Calculated properties

Calculations on PbSiO4 (space group C2221) with LDA yield a calculated lowest direct band-gap energy E_dir of 1.595 eV.
With r²SCAN, we obtain for tetragonal barium hafnium oxide (Ba₃Hf₂O₇) (space group I4/mmm) (biaxially strained by +0.75% in the (100) plane) a calculated lowest direct band-gap energy E_dir of 4.265 eV.
With HSE, we obtain for anatase TiO₂ (space group I4₁/amd) a calculated lowest direct band-gap energy E_dir of 3.965 eV. Measurements on it find a smallest direct gap of 3.98 eV (anatase, experiment quoted from earlier work).
With r²SCAN, we obtain for tetragonal barium strontium tin nitride (BaSrSn₂N₄) (space group I4̄) (-0.5% [110] uniaxial strain) a calculated energy band gap of 1.7 eV.
Calculations on tetragonal niobium nickel germanide (NbNiGe) (space group P4/nmm) (at the lattice parameters of ZrNiGe) with HSE yield a DOS within ~0.2 eV of EF of 0.496 states/eV per atom.
Calculations on monoclinic AgSbTe (space group C2/c) with GGA-PBEsol yield a calculated energy band gap of 0.0 eV.
With HISS, we obtain for BiGa2Al3As6 (space group P3m1) a CBM effective mass of 0.70 m0.
With AM05, we obtain for cubic rubidium potassium mercury telluride (RbKHgTe) (space group F4̄3m) a CBM effective mass of 0.33 m0.
With r²SCAN+SOC, we obtain for tetragonal tungsten silicide (W₂Si) (space group I4/mcm) an average volume per atom of 14 Å³/atom.
Calculations on tetragonal Mg-Cu-Al-Zn compound Mg₈Cu₂AlZn (space group P422) with GGA-PBEsol yield a formation energy of -0.1 eV atom⁻¹.
Calculations on HfRuNiZn (space group Pmmm) with HSE yield a calculated energy band gap of 0.0 eV.
With WC, we obtain for orthorhombic indium gallium antimonide (In₃GaSb₄) (space group Pmm2) a calculated energy band gap of 0.0 eV.
Calculations on orthorhombic SnCGeSi₅ (space group Pmm2) with HISS yield a DOS within ~0.4 eV of EF of 0.037 states/eV per atom, a G_VRH of 72.38 GPa, an E_VRH of 175.6 GPa, a largest normal-mode wavenumber at the simulation cell's Brillouin-zone center of 714.2 cm-1, a ΔE_mix vs. Pmm2 Sn₂GeSi₅ and Pmm2 C₂GeSi₅ of 175.7 meV per atom and a Poisson's ratio (Voigt–Reuss–Hill average) of 0.213.
Calculations on rhombohedral In₂Al₃P₃As₂ (space group R3m) with r²SCAN yield a formation energy of -0.5 eV atom⁻¹.
With HSE, we obtain for orthorhombic Ag₂TiSeTe₂ (space group Cmc2₁) a CBM effective mass of 0.79 m0.
Calculations on hexagonal tungsten nitride (W₂N) (space group P6₃/mmc) (biaxially strained by +0.8% in the (0001) plane) with r²SCAN yield a lattice constant a of 2.875 Å, a c of 10.27 Å, a D_calc of 17.24 g/cm³, a mean nearest-neighbor separation of 2.186 Å, a shortest N nearest-neighbour distance of 2.186 Å and a distance from nitrogen to the furthest atom in its first coordination sphere of 2.186 Å. When unstrained W2N (cubic, Fm-3m) is measured, the density is 17.8 g/cm³ (298 K).
With GGA-PBEsol, we obtain for monoclinic Ge₅SSe₂Te₂ (space group Cm) a calculated lowest direct band-gap energy E_dir of 0.327 eV.
Calculations on tetragonal niobium cobalt palladium silicide (NbCoPdSi₂) (space group I4̄m2) with LDA yield a magnetization M of 0.0 μB/atom.
With r²SCAN+D3(BJ)-ATM, we obtain for Nb2Se (space group P4/nmm) an average volume per atom of 19 Å³/atom. When Nb2Se (C2/m) is measured, the volume is 18.51 Å³/atom (diffraction).
Calculations on stannite-type CuMn2InSe4 (space group I-42m) (-2.25% biaxial strain in the (001) plane, other dimensions held) with r²SCAN yield a magnetization M of 0.0 μB/atom.
With LDA, we obtain for NaTlSe2 (space group P-6m2) an average volume per atom of 26 Å³/atom.
With OFR2, we obtain for trigonal Hf₂N₂S (space group P3̄m1) (at 2 GPa) a calculated energy band gap of 0.9 eV.
Calculations on Ba2LaBiO6 (space group R-3) with MACE-MPA-0 (machine-learned potential) yield an average volume per atom of 18 Å³/atom.
With DD-RSH-CAM, we obtain for tetragonal magnesium mercury telluride (MgHgTe₂) (space group I4̄2d) (at 1 GPa) a calculated energy band gap of 1.8 eV.